Calculated properties

Within r2SCAN+U, Cs3NiO3 (P21/c) (remark: the magnetic order is undecided) is found to have a site magnetic moment (max.) of 1.84 μB, a μ0M of 0.21 T and an energy gain of the FM state over the most stable alternative spin configuration of 0.0 meV per magnetic atom. Within optB86b-vdW, MgS2O6Cl2 (#147) is found to have a mass per unit volume of 2.07 g/cm^3 and a decomposition energy ΔEd (compound minus competing phases) of -26 meV/atom. Within r2SCAN+rVV10, LuScBr4Cl2 (C2/m) is found to have a mass per unit volume of 4.27 g/cm^3, a decomposition energy ΔEd (compound minus competing phases) of 32 meV/atom and a cohesive energy (E_coh) of 4.33 eV per atom. Within DFT-HSE06, TlYTe4 (#129) is found to have a theoretical band gap Eg of 0.00 eV. In2GaAlTe4 (#156) was studied in DFT-r2SCAN, where its mass per unit volume equals 5.00 g/cm^3 and its decomposition energy ΔEd (compound minus competing phases) equals 25 meV/atom. TiOsIrAl (#216) (gap: G0W0, wavelength: 365, period: 100, width: 30, height: 150) was studied in r2SCAN with the gap of G0W0 from r2SCAN, with independent particles, where its Re(ñ) of the film at 365 nm equals 4.67 and its imaginary part of the film's refractive index at 365 nm equals 3.39. Within DFT-r2SCAN, PbMoO4 (#14) is found to have a formation energy per atom of -1.92 eV per atom. Measurements on PbMoO4 (I41/a) find a formation enthalpy of -1052 kJ/mol (solution calorimetry). BaWO3F2 (#59) was studied in DFT-HSE06, where its atomic volume equals 14.8 Å³/atom.